Crystal  Symmetry  System  Functional  Remark  Result  measured
Ag2 Ba1 Ca1 F2 Te2  P4mm, No. 99  under 2 GPa pressure  DFT-PBEsol  -  lowest q = 0 optical phonon frequency ν_opt (minus sign if imaginary) 56.04 cm⁻¹; mean high-frequency relative permittivity 6.944; n∞ (orientational average) 2.635  -
Sr2WO5  C2/c  +1.2% biaxial strain in the (001) plane  DFT-HSE06  -  calculated band gap 3.72 eV  unstrained Sr2WO5 (Pna21): band gap 4.0 eV (powder, UV-vis diffuse reflectance)
MgY2Co2  Immm  at 1.5 GPa  DFT-PBEsol  -  lattice parameter along the a axis 4.149 Å; unit-cell edge length b 5.552 Å; c 8.081 Å; mass density 5.708 g/cm^3; average nearest-neighbour interatomic distance 2.569 Å  -
lead selenide (PbSe₂)  P4₂/mnm, No. 136  -  DFT-PBEsol  -  volume per atom 30.2 Å³ per atom  -
zinc oxide (ZnO₂)  Pa3̄, No. 205  (001) in-plane biaxial strain of -4.5%, no out-of-plane cell relaxation  DFT-PBEsol  -  strain energy per atom 51.82 meV atom⁻¹; average in-plane normal stress (+ tensile, − compressive) -21.68 GPa  -
SrO  Pm-3m  -  WC  doubtful: it includes the strain energy of another functional's geometry  energy difference ΔE vs. the rock salt (B1) structure 371.6 meV atom⁻¹  -
B1 Ga5 Sb6  Pmm2, No. 25  -  DFT-HSE06  -  calculated band gap 0.69 eV  -
Ta2Nb3  Fmmm  -  DFT-r2SCAN  without LO-TO splitting  highest phonon wavenumber at q = 0 (without LO–TO splitting) 163 cm⁻¹  -
intermetallic Zr₂Mo₃Ir  R3̄m, No. 166  shear strain of +1.5% between the [112̄0] and [11̄00] directions  optB88-vdW  -  density of states within about 0.2 eV of the Fermi energy 0.800 states/eV per atom; strain energy per atom 0.774 meV atom⁻¹; τ 0.896 GPa  -
C1 N1 Nb2 Ta2  P3m1, No. 156  -  PET-OMAD-S (machine-learned potential)  -  volume per atom 13.5 Å³ per atom  -
Al1 As1 B1 Sb1  R3m, No. 160  -  DFT-r2SCAN  -  lattice parameter along the a axis 3.870 Å; c 19.67 Å; mass density 4.577 g/cm^3; average nearest-neighbour interatomic distance 2.331 Å  -
Ta₂GaC MAX phase  P6₃/mmc, No. 194  +1.2% (0001) biaxial strain  DFT-PBEsol  -  volume per atom 14.2 Å³ per atom  -
rubidium sodium indium chloride (Rb₂NaInCl₆)  Fm3̄m, No. 225  -  GW (G0W0 from HSE06)  -  calculated minimum vertical band gap 6.446 eV; median ħω of optical transitions 13.11 eV  -
intermetallic MgCd₂Bi₂  P3̄m1, No. 164  -  DFT-PBEsol  -  elastic constant C33 68.22 GPa; elastic constant C44 14.95 GPa; VRH Poisson's ratio 0.429  -
silver zinc chloride (AgZnCl₃)  Cmc2₁, No. 36  -  rVV10  without LO-TO splitting  highest phonon wavenumber at q = 0 (without LO–TO splitting) 300 cm⁻¹  -
Ag4 Au2 Nb1 S5 Se3 Ta1  Pm, No. 6  -  DFT-PBEsol  -  electron band mass 0.36 m_e  -
A15 Fe  -  +2.4% (001) biaxial strain  DFT-r2SCAN  without LO-TO splitting  highest phonon wavenumber at q = 0 (without LO–TO splitting) 392 cm⁻¹  -
manganese platinum bromide (MnPtBr₆)  R3̄, No. 148  -  DFT-HSE06  -  calculated band gap 2.10 eV  -
titanium tantalum nitride (TiTaN)  P4/nmm, No. 129  -  DFT-PBEsol  -  density of states within about 0.2 eV of the Fermi energy 0.471 states/eV per atom; Drude ħω_p (rms average over x, y and z) 3.859 eV; basal-plane Drude plasma energy ħω_p 4.275 eV; direction-averaged ρλ 14.35 10⁻¹⁶ Ω m²; basal-plane resistivity scaling figure of merit (ρ0λ) 12.04 10⁻¹⁶ Ω m²; ρλ along the c-axis 23.28 10⁻¹⁶ Ω m²  -
intermetallic FeCoAl₂  Fm3̄m, No. 225  under 5 GPa pressure  DFT-r2SCAN  -  elastic constant C44 171.3 GPa; VRH Poisson's ratio 0.219; polycrystalline P-wave velocity 8.164 km/s; transverse elastic wave velocity in the polycrystal 4.896 km/s; Debye temperature ΘD from the average sound velocity 723.5 K  -
sodium silver zirconium selenide (NaAg₃ZrSe₄)  P4̄3m, No. 215  -  r2SCAN+D3(BJ)-ATM  -  mean high-frequency relative permittivity 5.224; n∞ (orientational average) 2.286; signed birefringence (nε − nω) 0.000  -
intermetallic InTiZnGa  Pmmm, No. 47  -  DFT-PBEsol  -  electrical resistivity at 300 K 9.3 μΩ cm  -
scandium yttrium aluminum nitride (Sc₂YAl₂N₅)  R3̄m, No. 166  -  r2SCAN0  -  calculated minimum vertical band gap 3.565 eV  -
B1 Li1 S2  I4̄2d, No. 122  -  DFT-PBEsol  -  elastic constant C13 59.82 GPa; elastic constant C33 83.31 GPa; elastic constant C44 58.07 GPa; VRH Poisson's ratio 0.280; polycrystalline P-wave velocity 7.229 km/s; transverse elastic wave velocity in the polycrystal 3.993 km/s  -
SrZnPd4  Cmmm  -  DFT-HSE06  -  formation energy per atom -0.68 eV/atom  -
hafnium nickel phosphide (HfNiP)  P6̄m2, No. 187  -  RPA@r2SCAN  doubtful: it includes the strain energy of another functional's geometry  formation energy per atom -1.04 eV/atom  -
YBiO2I2  P4mm  +3% biaxial strain in the (001) plane, other dimensions held  MACE-MPA-0+D3(BJ) (machine-learned potential)  -  strain energy per atom 18.61 meV atom⁻¹; average in-plane normal stress (+ tensile, − compressive) 3.872 GPa  -
Ti2SSe3  P-1  -  rev-vdW-DF2  -  volume per atom 22.1 Å³ per atom  -
1T-SiTe₂  -  uniaxial [112̄0] strain of -1%  HISS+SOC  -  calculated band gap 0.00 eV  -
MgNb2Ru3  P4/mmm  -  DFT-r2SCAN  doubtful: the average over energy may be far from the value at the Fermi level itself, and can even change the other way  density of states within about 0.2 eV of the Fermi energy 0.386 states/eV per atom  -
intermetallic Mo₂W₅  R3̄m, No. 166  cell parameters taken from Ti₂W₅  DFT-PBEsol  -  electrical resistivity at 300 K 5.7 μΩ cm  -
Sr3SiO  Imma  -  HISS  -  calculated band gap 0.69 eV  Sr3SiO (Pnma): optical gap 0.84 eV (from a Tauc plot for a direct gap, at room temperature, by diffuse reflectance, on a pressed powder)